Simulation summary

α-gallium sesquioxide, +2.4% (0001) biaxial strain by DFT-r2SCAN -> volume 10 Å³ per atom [lab value: unstrained Ga2O3 (C2/m): volume 10.44 Å³/atom (273 K, diffraction)]
Bi2Sb2S3Se3 (space group R3m) by PBE+D3(BJ) (remark: without LO-TO splitting) -> top optical phonon 258 cm⁻¹